Task: estimate the HSE06 hybrid DFT result for PbSiTeO₆ (P312).
Answer: theoretical Eg 4.0 eV

Q: What does r2SCAN, from the Fermi surface give for In₂AgY (I4/mmm)?
A: The mean plasma energy ħω_p is 4.72 eV.

Q: What does HSE06 hybrid DFT give for Mg₄Te₃Se (P4̄m2)?
A: The high-frequency dielectric constant is 4.79, the min. optical phonon freq. (Γ point) is 47 cm^-1 and the top of the phonon spectrum at Γ with the LO–TO correction applied is 302 cm^-1.

Task: estimate the r2SCAN meta-GGA result for InRhCa₄ (P1̄) (no spin).
Answer: formation energy per atom -0.4 eV/atom

Task: estimate the r2SCAN meta-GGA result for Zn₅La (P6/mmm).
Answer: atomic volume 18 Å³ per atom
In experiments on it, the volume is 18.36 Å³/atom (296 K, diffraction).

Q: What does r2SCAN meta-GGA give for NbN (Fm-3m)?
A: The crystal density is 8.28 g/cm^3, the formation energy with respect to competing phases is 231 meV/atom and the DOS(EF) is 0.43 per eV per atom.
When it is measured, the density is 8.47 g/cm³ (cubic, 298 K).

Q: What does r2SCAN+rVV10 give for GeAs₂Te₄ (R3̄m)?
A: The magnetic moment per atom is 0.0 μB per atom.

Task: estimate the Boltzmann equation in r2SCAN result for Gd₂CaTe₄ (C2/m) (temperature: 300).
Answer: mean fractional phonon linewidth ⟨Γ/ω⟩ at T = 300 K from r²SCAN 1.4 % and fraction of the phonon thermal conductivity carried by interband tunneling at 300 K (r2SCAN BTE) 2.78 %

Task: estimate the HSE06 hybrid DFT result for Al₂Zn₃SeS₅ (P1) (temperature: 300).
Answer: κL,c (300 K, BTE, HSE06) 9.49 W/(m·K)

Task: estimate the r2SCAN meta-GGA result for GaSrGe (P6₃/mmc).
Answer: r2SCAN resistivity of a square wire of width 8 nm at 300 K, including any spin-orbit correction 90.2 micro-ohm cm, r2SCAN Drude scattering time τ of electrons at 300 K, including any SOC correction 5.7 fs, resistivity due to phonon scattering at 77 K, calculated with Ziman's formula 21.49 micro-ohm cm, unscreened free-carrier plasma energy (r2SCAN meta-GGA, any SOC correction included) 2.86 eV, temperature coefficient of the phonon-limited resistivity at 300 K (r2SCAN, with any spin-orbit correction) 0.346 % per K and resistivity anisotropy ρ_max/ρ_min (r2SCAN, with any spin-orbit correction) 1.86

Task: estimate the r2SCAN meta-GGA result for ZnCuAgSiTe₄ (I4̄) (temperature: 300).
Answer: κL along c at 300 K (r2SCAN-BTE) 2.91 W/(m·K)

Q: What does r2SCAN meta-GGA give for the Er₄Ba₃O₉(011̄5) surface (R32)?
A: The γ_surf is 1.1 J/m2.

Task: estimate the r2SCAN meta-GGA result for the RuYB₂(201) surface (Pnma).
Answer: γ_surf 2.1 J/m2

Q: What does r2SCAN meta-GGA give for the Mo₂Nb₂Ta(010) surface (Cmcm)?
A: The γ_surf is 2.6 J/m2.

Task: estimate the r2SCAN meta-GGA result for Al₃S₄ (Fd3̄m).
Answer: crystal density 2.76 g/cm^3, formation energy with respect to competing phases 129 meV/atom, atomization energy per atom 4.28 eV/atom and DOS(EF) 0.22 per eV per atom

Task: estimate the G0W0 with the Wannier-Mott model (from r2SCAN) result for Hg2BeTe3 (Cmc21) (remark: with the binding by the Wannier-Mott model).
Answer: theoretical G0W0+BSE optical gap 1.34 eV and lowest zero-momentum exciton energy EX (G0W0/BSE) 1.34 eV

Task: estimate the r2SCAN meta-GGA result for Hf₃InN₂ (P6₃/mmc).
Answer: K0 184 GPa

Q: What does r2SCAN meta-GGA give for LaHS (P6₃/mmc)?
A: The formation energy per atom is -1.9 eV/atom.

Task: estimate the r2SCAN meta-GGA result for Sc₂TeO₆ (P4₂/mnm).
Answer: shear modulus 96 GPa and Young's modulus 247 GPa

Task: estimate the r2SCAN+rVV10 result for YLa₃S₆ (R3̄).
Answer: magnetic moment per atom 0.0 μB per atom

Q: What does Boltzmann equation in the hybrid HSE06 give for Zn₂BaO₃ (Cmc2₁) (temperature: 300)?
A: The direction-averaged lattice thermal conductivity κ_lat at 300 K from the HSE06 phonon BTE is 3.35 W/(m·K), the lowest principal lattice thermal conductivity (LTC) at 300 K from an HSE06 phonon BTE calculation is 2.73 W/(m·K), the ratio of maximum to minimum directional lattice thermal conductivity at 300 K from the Boltzmann transport equation with HSE06 is 1.42, the average phonon broadening relative to mode frequency at 300 K from the BTE with the HSE06 hybrid functional is 2.56 % and the fractional contribution of the wave-like channel to κph at T = 300 K (BTE, HSE06 force constants) is 6.74 %.

Task: estimate the r2SCAN meta-GGA result for the AlZnTa(100) surface (Cmcm).
Answer: electron work function 4.5 eV

Task: estimate the PBEsol, from the optical spectrum result for Cu₆CaGe₂ (P4/mmm) (wavelength: 555, thickness: 200).
Answer: ħω_p (Drude) 5.74 eV

Task: estimate the r2SCAN meta-GGA result for Nb₇KO₉ (P4/mmm).
Answer: r2SCAN resistivity of a square wire of width 8 nm at 300 K, including any spin-orbit correction 54.5 micro-ohm cm, r2SCAN Drude scattering time τ of electrons at 300 K, including any SOC correction 12.5 fs, electrical resistivity due to phonon scattering at 77 K in the Ziman approximation, using r2SCAN with any correction for spin-orbit interaction 4.06 micro-ohm cm, Drude plasma frequency calculated with r2SCAN 3.08 eV, temperature coefficient of the phonon-limited resistivity at 300 K (r2SCAN, with any spin-orbit correction) 0.407 % per K and resistivity anisotropy ρ_max/ρ_min (r2SCAN, with any spin-orbit correction) 1.18